Computed values

With HSEsol, we obtain for GeTe4Zr (Cmc21) a lattice parameter along the a axis of 3.967 Å, a cell parameter along the b axis of 16.170 Å and a lattice parameter c of 10.923 Å. In experiments on GeTe4Zr (Cmc21), a = 3.986, b = 15.95, c = 11.021 Å (orthorhombic layered, single crystal XRD, on the paper's own axes).